Task: estimate the r2SCAN result for a Fe atom occupying a Mn lattice site (Fe_Mn) in manganese silver indium telluride (MnAgIn2Te4) (I-42m) (1 in 4).
Answer: cell length a 6.593 Å, cell length c 12.63 Å, ⟨d⟩ from the doped site to its 4 NNs 2.612 Å and change in cell volume per atom -1.093 %

Task: estimate the HSE06 result for Mg2ZnCdS3Se (P4/mmm).
Answer: mean atomic volume 18.8 Å3/atom

Q: What does HSE06 give for Na substituting for Ru in RuAl2 (I4/mmm) (1 in 9)?
A: The calculated widest band gap in the vicinity of the Fermi level is 0.334 eV and the calculated E_gap (HOMO-LUMO) is 0.000 eV.
Measurements on undoped RuAl2 (Fddd) find a band gap of 0.3 eV (polycrystal, 95% dense, Arrhenius fit of resistivity above 500 K).

Task: estimate the N12 result for an I atom occupying a S lattice site (I_S) (site 2 of 3) in Pb6S5Se (P-3m1) (1 in 15) (remark: doubtful: it includes the strain energy of another functional's geometry).
Answer: energy of substitution 0.79 eV

Q: What does PBEsol give for a (100) slab of hafnium nickel zinc nitride (Hf2NiZnN) (P4/nmm) (13.6 Å film)?
A: The density of states within about 0.2 eV of the Fermi energy is 0.438 states/eV per atom.

Q: What does HSE06 give for a S atom occupying a P lattice site (S_P) (7-fold site) in sodium tungsten phosphide (Na6WP4) (P63mc) (1 in 16)?
A: The calculated widest band gap in the vicinity of the Fermi level is 1.204 eV, the calculated E_gap (HOMO-LUMO) is 0.361 eV, the total spin moment m_s of the cell is 1 Bohr magnetons and the maximum local spin moment is 0.609 Bohr magnetons.

Q: What does WC give for a (11-20) slab of Au-Ag compound AuAg (P-6m2) (5.7 Å film)?
A: The calculated bandgap energy is 0.00 eV.

Task: estimate the PBEsol+DMFT result for beta-MoGe2.
Answer: long-time d-shell moment in the paramagnet (maximum over sites) 0.054 Bohr magnetons and maximum equal-time d-shell moment 1.713 Bohr magnetons

Q: What does r2SCAN give for a Sr atom occupying an Y lattice site (Sr_Y) (next to 7 Pd) in Y-Pd-Cu compound Y4Pd3Cu (Pmm2) (1 in 16)?
A: The energy of substitution is 0.90 eV.

Q: What does HSEsol give for a (10-11) slab of Ir-Pt-Sn compound IrPt2Sn4 (R-3m) (10.9 Å film)?
A: The density of states within about 0.2 eV of the Fermi energy is 0.374 states/eV per atom.

Task: estimate the HSE06 result for a Se atom occupying a P lattice site (Se_P) (next to 1 Al and 3 Ga) in Ga6AlP2As5 (Cm) (1 in 6).
Answer: calculated widest band gap in the vicinity of the Fermi level 1.655 eV and calculated E_gap (HOMO-LUMO) 0.000 eV

Q: What does r2SCAN give for a neutral Li interstitial (Li_i) in scheelite LuPO4 (24-atom cell)?
A: The total spin moment m_s of the cell is 1 Bohr magnetons and the maximum local spin moment is 0.155 Bohr magnetons.